Simulation summary

formula  space group  system  theory  remark  result  experimental value
CoTa  Pm3̄m  -  r2SCAN  not the ground state  DOS within ~0.2 eV of EF 0.296 states/eV per atom; ⟨vF⟩ 4.746 10⁵ m/s; spin polarization near EF 35.53 %; maximum local spin moment 1.681 Bohr magnetons  -
AuZn₃  Pm3̄m  -  HISS  -  B0 107 GPa  -
Ba₂LaO₆Ta  R3̄  -1.2% biaxial strain in the (10-10) plane  r2SCAN  without LO-TO splitting  top zone-centre optical mode 790 cm^-1  -
AuPd₂V  P4/mmm  -  AM05  -  DOS within ~0.2 eV of EF 0.869 states/eV per atom; ⟨vF⟩ 4.174 10⁵ m/s  -
Bi₂LaLi  P4/nmm  -  vdW-DF-cx  doubtful  DOS within ~0.2 eV of EF 0.296 states/eV per atom  -
AlBIn₂P₄  I4̄2m  -  r2SCAN  -  ε∞ (isotropic average) 9.719; long-wavelength index of refraction (isotropic average) 3.118  -
CaSc2HfO6  R-3  -  BLYP  -  mean atomic volume 14.7 Å³ per atom  -
Al₃As₃Ga₂Sb₂  Imm2  -  PET-MAD-S 1.6 (machine-learned potential)  without LO-TO splitting  top zone-centre optical mode 368 cm^-1  -
MgSe₅Sr₄  R3̄m  -  HSE12  -  calculated smallest direct gap 3.601 eV  -
Al₂GaIn₃N₆  P3m1  -  MACE-MPA-0 (machine-learned potential)  -  mean atomic volume 13.4 Å³ per atom  -
B₂V  R3̄m  -1.6% uniaxial strain along [0001]  SevenNet-0 (machine-learned potential)  -  mean atomic volume 8.5 Å³ per atom  unstrained B2V (P6/mmm): volume = 7.82 Å³/atom (diffraction)
InBi3Sb4O12  P1  -  r2SCAN+D4  -  ε∞ (isotropic average) 4.896; long-wavelength index of refraction (isotropic average) 2.213  -
Ge₂Ru  I4/mcm  -  r2SCAN  -  calculated band-gap energy 0.00 eV  -
CuInTi₂  P4/mmm  -  SevenNet-l3i5 (machine-learned potential)  -  mean atomic volume 16.8 Å³ per atom  -
AuFORa  P4/nmm  -  HSE06  -  formation energy -1.67 eV per atom  -
HfIn₂Pd  P4/mmm  -  r2SCAN  -  mean atomic volume 19.4 Å³ per atom  -
C₃Nb₂V  P3̄m1  -  mBEEF  -  formation energy -0.51 eV per atom  -
Cl₄SW  P1̄  at 0.5 GPa  HISS  -  calculated band-gap energy 3.17 eV  -
ordered GaAs₀.₅Sb₀.₅  Pmn2₁  -  PBEsol  without LO-TO splitting  top zone-centre optical mode 254 cm^-1  -
BBr₂KO₃Zn₂  R32  -  SevenNet-0 (machine-learned potential)  -  c44 5.96 GPa; ν (Hill average) 0.314; vL (polycrystal) 3.701 km s⁻¹; polycrystalline shear wave velocity 1.928 km s⁻¹; elastic Debye temperature θD 224.6 K  -
As₂BaHfO₈  C2/m  -  QSGW  -  calculated smallest direct gap 8.048 eV  -
CaF₆Pb₂  Immm  on the lattice of SrPb2F6  r2SCAN  without LO-TO splitting  top zone-centre optical mode 315 cm^-1  -
CGaHf₂  R3̄m  on the lattice of Ti2GaC  PBEsol  -  phonon-induced electrical resistivity parallel to the basal plane at 300 K 10.83 μΩ·cm; phonon-limited resistivity along the c axis at 300 K 22.63 μΩ·cm; electron-phonon coupling constant λ 0.293; conduction-electron mean free path at 300 K 11.02 nm  -
ordered PbSe₀.₅Te₀.₅  P4/nmm  +2.4% biaxial strain in the (001) plane  PBEsol  doubtful  E(ε) − E(0) 14.05 meV per atom  -
CdPb₄STe₄  R3̄m  at 6 GPa  r2SCAN  without LO-TO splitting  top zone-centre optical mode 213 cm^-1  -
BaS₂Sn  P2₁/m  -  TASK  -  directional harmonic mean hole mass ⟨1/mh*⟩⁻¹ 0.718 m_0  -
GeMgO₂S₂Zn₂  Pmm2  -  LDA  -  formation energy -1.25 eV per atom  -
KIBr2  R-3m  -  HSE06  -  calculated band-gap energy 2.84 eV  -
BaCu₂MgP₂  P3̄m1  -  optB86b-vdW  doubtful: it includes the strain energy of another functional's geometry  formation energy -0.65 eV per atom  -
AgCo₈Pd  C2/m  -  PBEsol  -  enthalpy of mixing ΔH_mix from the Immm end members Co₄Pd and Co₄Ag 4.935 meV per atom; ν (Hill average) 0.311; vL (polycrystal) 5.770 km s⁻¹; polycrystalline shear wave velocity 3.022 km s⁻¹; elastic Debye temperature θD 445.0 K  -
YInV2O8  I-4  -  SevenNet-0 (machine-learned potential)  -  mean atomic volume 11.9 Å³ per atom  -
Hf₂Ni  I4/mcm  -  HSE12s  -  mean atomic volume 18.0 Å³ per atom  volume = 17.95 Å³/atom (diffraction)